face-centered cubic Ir was studied in GGA-PBE, where its mass per unit volume equals 22.09 g/cm3, its average nearest-neighbor distance equals 2.734 angstrom, its unit-cell edge length a equals 3.867 angstrom and its avg. NN distance at the Ir site (12 neighbors) equals 2.734 angstrom. Experiment gives it a density of 22.42 g/cm³ (fcc, 293 K) and a = 3.839 Å (fcc, 293 K).
Within r²SCAN, Ni2GaSb (Pmn2_1) (under biaxial strain of +1.2% in the (001) plane) is found to have a density of states N(E) averaged over approximately EF ± 0.2 eV of 0.288 states/eV per atom.
Y2InGaO6 (P-6m2) (+2% uniaxial strain along [1-100]) was studied in GGA-PBEsol, where its unit-cell edge length a equals 3.639 angstrom, its lattice parameter c equals 11.71 angstrom, its mass per unit volume equals 5.742 g/cm3, its average nearest-neighbor distance equals 2.058 angstrom, its smallest first-neighbour distance of yttrium equals 2.276 angstrom and its maximum distance from Y to its first-shell neighbors equals 2.321 angstrom.
Within HSE06@PBE, SnSi5C6 (Cm) (+2.4% (001) biaxial strain, out-of-plane dimension fixed) is found to have a calculated minimum vertical band gap of 2.107 eV.
Within SevenNet-0 (machine-learned potential), rock-salt NaCl is found to have an E_form of -1.88 eV per atom. Experiment gives NaCl (Fm-3m) a formation enthalpy of -410.9 kJ/mol, or -2.129 eV/atom (rock salt (B1), 298 K).
Hf4CN3 (Pm-3m) was studied in PET-MAD-S 1.6 (machine-learned potential), where its E_form equals -1.76 eV per atom.
Within SevenNet-l3i5 (machine-learned potential), NaAg2PS4 (I-42m) is found to have an E_form of -0.43 eV per atom.
Ba2SrTi3O9 (Cmmm) (at 4 GPa) was studied in r²SCAN (remark: doubtful), where its harmonic mean of the directional hole effective masses equals 1.164 m0.
Within rev-vdW-DF2, VNbTe4 (P-6m2) (at p = 4 GPa) is found to have a cell volume per atom of 23.9 A^3/atom.
Ta2NbN3 (P3) was studied in GGA-PBEsol, where its unit-cell edge length a equals 5.186 angstrom, its lattice parameter c equals 5.791 angstrom, its mass per unit volume equals 12.23 g/cm3 and its average nearest-neighbor distance equals 2.077 angstrom.
Cr2C (P-31m) was studied in MACE-MPA-0 (machine-learned potential), where its cell volume per atom equals 9.7 A^3/atom.
Within revPBE, C1b MnNiSb is found to have a cell volume per atom of 17.8 A^3/atom. Measurements on it find a volume of 17.35 Å³/atom (diffraction).
Within r²SCAN, TaTiRu3Co3 (P4mm) (-1% biaxial strain in the (001) plane) is found to have a unit-cell edge length a of 3.687 angstrom, a lattice parameter c of 7.541 angstrom, a mass per unit volume of 11.48 g/cm3, an average nearest-neighbor distance of 2.566 angstrom, a smallest first-neighbour distance of cobalt of 2.539 angstrom and a maximum distance from Co to its first-shell neighbors of 2.673 angstrom.
Within r²SCAN, CuIn5S4Se4 (Cmm2) (-3% [010] uniaxial strain) is found to have a calculated minimum vertical band gap of 0.571 eV.
A sheet of Bi4SeTe5 (+2% uniaxial strain along a shortest lattice vector, other dimensions held) was studied in GGA-PBE (remark: doubtful), where its conduction band minimum below the vacuum level equals 4.84 eV.
Within GGA-PBE, Ag2Na2Cl3Br (Pmm2) is found to have a cell volume per atom of 23.5 A^3/atom.
BiBr (C2/m) (lattice fixed to that of BiI) was studied in DFT-LDA (remark: doubtful: the gap is so narrow that the bands may be inverted), where its electron band mass equals 0.12 m0.
VWN2 (Imm2) was studied in PET-MAD-S 1.6 (machine-learned potential), where its cell volume per atom equals 9.4 A^3/atom.
Within r2SCAN+rVV10, anhydrite II (CaSO4) (+1% (100) biaxial strain, out-of-plane dimension fixed) (remark: doubtful) is found to have a harmonic mean of the directional hole effective masses of 3.572 m0.
Cr2AlC MAX phase (P63/mmc) was studied in GGA-PBEsol, where its mass per unit volume equals 5.507 g/cm3, its average nearest-neighbor distance equals 2.116 angstrom, its unit-cell edge length a equals 2.812 angstrom, its lattice parameter c equals 12.60 angstrom and its avg. NN distance at the Cr site (3 neighbors) equals 1.941 angstrom. Experiment gives it a density of 5.24 g/cm³ (211 MAX phase) and a = 2.86, c = 12.82 Å (H phase).
Co2PtPdSi2 (P-4m2) was studied in GGA-PBE, where its density of states N(E) averaged over approximately EF ± 0.2 eV equals 0.511 states/eV per atom.
SrEuCuO4 (I4mm) was studied in r²SCAN, where its cell volume per atom equals 12.6 A^3/atom.
Within PBE+D3(BJ), MgAl (R-3m) (+1% [1-100] uniaxial strain) is found to have a density of states N(E) averaged over approximately EF ± 0.2 eV of 0.411 states/eV per atom and an avg. Fermi velocity vF of 11.79 10⁵ m/s.
Within GGA-PBEsol, CaMn2Te3 (P-3m1) (remark: not the ground state) is found to have a calculated band gap of 0.00 eV.
Within GGA-PBE, nickeline (NiAs) is found to have a ρλ product along [001] of 7.760 10⁻¹⁶ Ω m².
L21 MnCo2Si was studied in r²SCAN, where its magnetization M equals 1.25 μB per atom. When MnCo2Si (Fm-3m) is measured, the saturation moment per atom is 1.27 μB.
Within HSE06@PBE, BCT-ZnO is found to have a calculated band gap of 2.57 eV. Measurements on ZnO (phase not stated) find a band gap of 3.2 eV (near room temperature).
Within rev-vdW-DF2, Ge3Ga2Te6 (R3m) (under biaxial strain of +1% in the (0001) plane) is found to have a unit-cell edge length a of 4.153 angstrom, a lattice parameter c of 60.74 angstrom, a mass per unit volume of 6.165 g/cm3, an average nearest-neighbor distance of 2.831 angstrom, a smallest first-neighbour distance of tellurium of 2.810 angstrom and a maximum distance from Te to its first-shell neighbors of 2.990 angstrom.
Within vdW-DF-cx, 2H-ZnSe is found to have a calculated band gap of 1.40 eV. In experiments on it, the band gap is 2.8 eV (wurtzite, 0 K, direct).
NbMoS3Se (P3m1) was studied in GFN1-xTB (tight binding) (remark: doubtful: it relaxed to a cell whose proportions differ from the given one's by over 8%), where its cell volume per atom equals 17.3 A^3/atom.
Within GGA-PBEsol, CaRuO3 (Imma) is found to have a calculated band gap of 0.00 eV. In experiments on CaRuO3 (Pnma), the band gap is 0 eV (a metal, no gap).
KH3F4 (R-3c) (+1.5% [1-100] uniaxial strain) was studied in PET-MAD-S 1.6 (machine-learned potential) (remark: doubtful: it relaxed to a cell whose proportions differ from the given one's by over 8%), where its cell volume per atom equals 11.5 A^3/atom. In the lab, unstrained KH3F4 (R-3c) shows a volume of 11.86 Å³/atom (diffraction).